Simulation summary

When In0.5Ga0.5N (alloy, wurtzite, P63mc) is measured, the band gap is 1.75 eV (film, 295 K, optical absorption). HSE06@PBE gives the (11-20) surface of InGaN2 [P3m1] (6.6 Å film) a computed band gap of 1.9 eV.

PBEsol predicts that RbAu [Pm3̄m] has a computed band gap of 0.3 eV.